Task: estimate the PBEsol result for GePtZr (No. 216) (-2% uniaxial strain along [110]).
Answer: Hill-averaged shear modulus GH 65.29 GPa, Hill Young's modulus EH 172.9 GPa, elastic strain energy 4.349 meV atom⁻¹, axial stress under uniaxial loading (tensile positive) -3.534 GPa and Poisson's ratio from the Hill-averaged bulk and shear moduli 0.324

Task: estimate the MACE-MPA-0 (machine-learned potential) result for CsCl-type CoGa.
Answer: Hill-averaged shear modulus GH 76.39 GPa, Hill Young's modulus EH 200.5 GPa, stiffness matrix element C11 241.3 GPa, stiffness matrix element C12 146.1 GPa, stiffness matrix element C44 104.9 GPa and Poisson's ratio from the Hill-averaged bulk and shear moduli 0.312

Task: estimate the PET-OMAD-S (machine-learned potential) result for C2HfTi (No. 123).
Answer: Hill-averaged shear modulus GH 159.8 GPa, Hill Young's modulus EH 394.8 GPa, ω_max(Γ) of the simulation cell 646.6 cm-1, excess enthalpy over a mechanical mixture of Fm-3m TiC and Fm-3m HfC 64.72 meV atom⁻¹, Poisson's ratio from the Hill-averaged bulk and shear moduli 0.235 and longitudinal acoustic velocity (polycrystalline average) 7.044 km s⁻¹

Task: estimate the PET-OMAD-S (machine-learned potential) result for rock-salt tin monotelluride (No. 225).
Answer: Hill-averaged shear modulus GH 21.67 GPa, Hill Young's modulus EH 55.76 GPa, stiffness matrix element C11 123.2 GPa, stiffness matrix element C12 3.69 GPa, stiffness matrix element C44 9.21 GPa and Poisson's ratio from the Hill-averaged bulk and shear moduli 0.286
Measurements on SnTe (Fm-3m) find a shear modulus of 20.8 GPa (isotropic average of measured elastic constants), a Young's modulus of 51.2 GPa (ultrasonic pulse echo), a C11 of 109.3 GPa (298 K), a C12 of 7.5 GPa (298 K), a C44 of 11.72 GPa (298 K) and a Poisson's ratio of 0.267 (isotropic average of measured elastic constants).

Task: estimate the SevenNet-0 (machine-learned potential) result for MoNbRhTi (No. 216).
Answer: Hill-averaged shear modulus GH 28.07 GPa, Hill Young's modulus EH 80.59 GPa, stiffness matrix element C11 235.4 GPa, stiffness matrix element C12 194.1 GPa, stiffness matrix element C44 34.48 GPa and Poisson's ratio from the Hill-averaged bulk and shear moduli 0.435

Q: What does PBEsol give for NaI (sodium iodide) (No. 225)?
A: The Hill-averaged shear modulus GH is 9.12 GPa, the Hill Young's modulus EH is 23.23 GPa, the stiffness matrix element C11 is 36.03 GPa, the stiffness matrix element C12 is 7.57 GPa, the stiffness matrix element C44 is 6.72 GPa and the Poisson's ratio from the Hill-averaged bulk and shear moduli is 0.273.
Experiment gives NaI (Fm-3m) a shear modulus of 8.59 GPa, a Young's modulus of 22 GPa, a C11 of 30.3 GPa (NaCl type, single crystal, 298 K), a C12 of 9.12 GPa (300 K), a C44 of 7.37 GPa (single crystal, 293 K, ultrasonic) and a Poisson's ratio of 0.272 (NaCl structure, polycrystal, 298 K, Voigt-Reuss-Hill average of single-crystal constants, from single-crystal elastic constants).

Task: estimate the PET-OMAD-S (machine-learned potential) result for Cu2Sc (No. 139).
Answer: Hill-averaged shear modulus GH 46.88 GPa, Hill Young's modulus EH 122.9 GPa, stiffness matrix element C11 134.4 GPa, stiffness matrix element C12 102.4 GPa, stiffness matrix element C13 80.95 GPa and stiffness matrix element C33 178.9 GPa

Q: What does LDA give for Ba2SeTe (No. 123)?
A: The Hill-averaged shear modulus GH is 21.35 GPa, the Hill Young's modulus EH is 54.20 GPa, the ω_max(Γ) of the simulation cell is 129.5 cm-1, the excess enthalpy over a mechanical mixture of Fm-3m BaSe and Fm-3m BaTe is 36.58 meV atom⁻¹, the Poisson's ratio from the Hill-averaged bulk and shear moduli is 0.269 and the longitudinal acoustic velocity (polycrystalline average) is 3.565 km s⁻¹.

Task: estimate the PET-MAD-S 1.6 (machine-learned potential) result for Pb2Se2TeZn (No. 139).
Answer: Hill-averaged shear modulus GH 16.28 GPa, Hill Young's modulus EH 43.59 GPa, stiffness matrix element C11 73.89 GPa, stiffness matrix element C12 38.42 GPa, stiffness matrix element C13 21.93 GPa and stiffness matrix element C33 93.25 GPa

Q: What does PBEsol give for wurtzite indium(III) nitride (No. 186) (at 1.5 GPa)?
A: The Hill-averaged shear modulus GH is 53.57 GPa, the Hill Young's modulus EH is 142.9 GPa, the stiffness matrix element C11 is 221.8 GPa, the stiffness matrix element C12 is 115.2 GPa, the stiffness matrix element C13 is 96.07 GPa and the stiffness matrix element C33 is 228.7 GPa.
In experiments on InN (P63mc), the C11 is 225 GPa (film, grazing-incidence inelastic x-ray scattering), the C13 is 108 GPa (film, grazing-incidence inelastic x-ray scattering) and the C33 is 265 GPa (film, grazing-incidence inelastic x-ray scattering). In experiments on InN (P63mc) at ambient pressure, the C12 is 104 GPa (298 K).

Task: estimate the PET-OMAD-S (machine-learned potential) result for khatyrkite (Al2Cu).
Answer: Hill-averaged shear modulus GH 35.32 GPa, Hill Young's modulus EH 94.92 GPa, stiffness matrix element C11 150.8 GPa, stiffness matrix element C12 76.48 GPa, stiffness matrix element C13 75.60 GPa and stiffness matrix element C33 154.9 GPa
When Al2Cu (I4/mcm) is measured, the shear modulus is 41.4 GPa (4.2 K, ultrasonic pulse-echo) and the Young's modulus is 109.9 GPa (theta phase, 4.2 K, pulse-echo-overlap ultrasound).

Task: estimate the PBEsol result for BaS3 (barium trisulfide) (No. 113) (-1% biaxial strain in the (110) plane).
Answer: Hill-averaged shear modulus GH 27.18 GPa, Hill Young's modulus EH 67.73 GPa, elastic strain energy 1.547 meV atom⁻¹, average in-plane normal stress (+ tensile, − compressive) -1.004 GPa and Poisson's ratio from the Hill-averaged bulk and shear moduli 0.246